Compound	Space group	Functional	Bulk elastic modulus [GPa]	lab value
BiSb3I2	C2/m, monoclinic	r2SCAN+rVV10	22	-
Ag3Au2In	C2/m	r²SCAN	110	-
Ca2CrRe2O12	C2/c, monoclinic	r²SCAN	46	-
BiGa2O6	P42/mnm	r²SCAN	183	-
NaNbO2	R3m, rhombohedral	r²SCAN	160	-
GeSi2	P42/ncm, tetragonal	r²SCAN	85	-
Y3NTe3	P21/c	r2SCAN+rVV10	55	-
Ag	Cmcm	r²SCAN	102	Ag (fcc, Fm-3m): bulk modulus 100.7 GPa
Mg2Hf2OHF13	P1, triclinic	r2SCAN+rVV10	54	-
Pd7AuGe	Imm2, orthorhombic	GGA-PBEsol	193	-
PdTe2	P-3m1	r2SCAN+rVV10	63	bulk modulus 102 GPa (trigonal CdI2 type, high-pressure X-ray diffraction)
CsSi8H	P2/m, monoclinic	r²SCAN	51	-
ScBe2	P6/mmm, hexagonal	r²SCAN	92	-
HfBi	P4/nmm, tetragonal	r²SCAN	34	-
ScZrN2	P4/mmm	r²SCAN	242	-
ThHfZr4Ge2O16	P2, monoclinic	r²SCAN	195	-